First-principles data

We ran DFT (PBE) on Au (ε_biax = +4.5% in the (001) plane, all other strains zero) and found that its mean distance to the closest neighbouring atom is 3.005 Å, its minimum first-shell coordination distance d_min of Au is 3.005 Å and its distance from Au to its farthest first-shell neighbor is 3.071 Å.
When GeSb7 (R3m) is calculated with DFT (PBE), the volume per atom is 31 Å³ per atom.
We ran DFT (PBEsol) on AgBaBi (P-6m2, No. 187) and found that its computed band gap E_g is 0.0 eV.
When In₂RuFeO₆ (R3, No. 146) is calculated with MACE-MPA-0 (machine-learned potential), the bulk modulus B_0 is 143 GPa.
We ran DFT (PBEsol) on rutile-type TaO₂ and found that its electronic DOS in a window of about ±0.2 eV centered on the Fermi energy is 0.413 states/eV per atom.
When ordered GaP₀.₃₇₅As₀.₂₅Sb₀.₃₇₅ (Pm, No. 6) is calculated with SevenNet-0 (machine-learned potential), the wavenumber of the lowest-lying optical phonon at the Brillouin zone centre (negative if imaginary) is 50.74 cm^-1.
We ran PBE0@PBE on Si₃CO₈ (C2, No. 5) (biaxial ε_∥ = -0.75%, (001) plane) and found that its computed band gap E_g is 8.7 eV.
When ordered CdS₀.₅Te₀.₅ (R3m, No. 160) (uniaxial strain ε = +3% along [1-100]) is calculated with DFT (PBEsol), the volume per atom is 30 Å³ per atom.
When ordered In₀.₇₅Ga₀.₂₅Se (P3m1, No. 156) (biaxial ε_∥ = -2%, (0001) plane) is calculated with PET-OMAD-S+D3(BJ) (machine-learned potential), the strain energy per atom is 6.127 meV per atom and the mean in-plane normal stress in the tension-positive convention is -1.926 GPa.
We ran MACE-MPA-0 (machine-learned potential) on SrZrPd₄Al₄ (P4mm, No. 99) and found that its shear modulus (VRH average) is 22.52 GPa, its Hill-averaged Young's modulus is 62.46 GPa, its second-order elastic constant C11 is 119.1 GPa, its second-order elastic constant C12 is 65.44 GPa, its second-order elastic constant C13 is 86.74 GPa and its second-order elastic constant C33 is 118.0 GPa.
When Al₂InN₃ (P-3m1, No. 164) is calculated with HSEsol, the computed lowest direct bandgap is 4.217 eV.
We ran DFT (PBE) on ordered Mg₀.₂₅Cd₀.₅Zn₀.₂₅O (P3m1, No. 156) (biaxial ε_∥ = -0.5%, (11-20) plane) and found that its cell length a is 3.433 Å, its c is 11.33 Å, its density ρ is 5.407 g/cm3, its mean distance to the closest neighbouring atom is 2.044 Å, its minimum first-shell coordination distance d_min of Mg is 1.961 Å and its distance from Mg to its farthest first-shell neighbor is 2.063 Å.
We ran PET-MAD-S 1.6+D3(BJ) (machine-learned potential) on rutile MgF2 (P42/mnm) (+1% biaxial strain in the (001) plane) and found that its volume per atom is 11 Å³ per atom. Measurements on unstrained MgF2 (P42/mnm) find a volume of 10.88 Å³/atom (diffraction).
We ran DFT-LDA on Ge9Si (R3m) (+2% uniaxial strain along [11-20]) and found that its volume per atom is 22 Å³ per atom.
When Y₂Pb₂O₇ (Fd-3m, No. 227) is calculated with DFT (PBE), the volume per atom is 14 Å³ per atom.
We ran DFT (PBE) on HfTaNbN3 (Imm2) (remark: doubtful: it includes the strain energy of another functional's geometry) and found that its ΔE_f is -1.2 eV per atom.